Simulation summary

With HSE06, we obtain for β-lithium iron phosphate a theoretical electronic gap between occupied and empty levels of 3.307 eV and a largest local spin magnetic moment μ_spin of 3.590 μB. When LiFePO4 (olivine, orthorhombic, Pnma) is measured, the ordered moment is 4.09 μB (for Fe, quoted from earlier work). Calculations on a neutral As-site vacancy (VAs) (site 1 of 4) in GaIn4As4Sb (No. 8) (30-atom host supercell) with r2SCAN+SOC yield a theoretical electronic gap between occupied and empty levels of 0.000 eV. With PBEsol, we obtain for FeGe11N12O6 (P1) a theoretical electronic gap between occupied and empty levels of 0.343 eV. With HSE06, we obtain for a Sn-for-Ge substitution (SnGe) in Au2BaGeTe4 (No. 23) (site fraction 1/4) a theoretical electronic gap between occupied and empty levels of 0.478 eV. Calculations on a neutral Te-site vacancy (VTe) (5-fold site) in beta-tellurium monoiodide (24-atom host supercell) with DD-r2SCANH (remark: doubtful: the k-points may have missed a band edge, or a crossing of bands) yield a theoretical electronic gap between occupied and empty levels of 0.228 eV. With r2SCAN, we obtain for a Cl-for-Te substitution (ClTe) (site 3 of 3) in Hg5SSeTe3 (No. 8) (site fraction 1/9) (remark: doubtful: the moment doesn't fit the electron count, so bands are partly filled on this k-mesh) a theoretical electronic gap between occupied and empty levels of 0.000 eV. Calculations on a Cu-for-Mg substitution (CuMg) (site 1 of 2) in SnMg2GeN4 (No. 7) (x_Cu = 25%) with HSEsol yield a theoretical electronic gap between occupied and empty levels of 1.749 eV, a M_tot per cell of 1 μB and a largest local spin magnetic moment μ_spin of 0.662 μB. With DD-RSH-CAM, we obtain for a neutral Cd-site vacancy (VCd) (site 2 of 2) in Zn3Cd2Mg2O7 (No. 160) (42-atom host supercell) a theoretical electronic gap between occupied and empty levels of 1.238 eV, a M_tot per cell of 2 μB and a largest local spin magnetic moment μ_spin of 0.837 μB. Calculations on a Br-for-S substitution (BrS) (3-fold site) in Sb2STe2 (No. 8) (site fraction 1/6) with EV93 yield a theoretical electronic gap between occupied and empty levels of 0.000 eV. With PBEsol, we obtain for a Co-for-Ge substitution (CoGe) in stannite copper zinc germanium sulfide (No. 121) (site fraction 1/4) (remark: doubtful: the moment doesn't fit the electron count, so bands are partly filled on this k-mesh) a theoretical electronic gap between occupied and empty levels of 0.000 eV. Calculations on a Br-for-Te substitution (BrTe) (site 3 of 3) in Mo4S2Se3Te3 (No. 1) (site fraction 1/6) with HSE06+D3(BJ) (remark: doubtful: a missing or small moment may come from starting with too little spin, or none) yield a theoretical electronic gap between occupied and empty levels of 0.000 eV. Calculations on a neutral Sb-site vacancy (VSb) (site 1 of 3) in In7P4Sb3 (No. 1) (28-atom host supercell) with HSE06 yield a theoretical electronic gap between occupied and empty levels of 0.000 eV.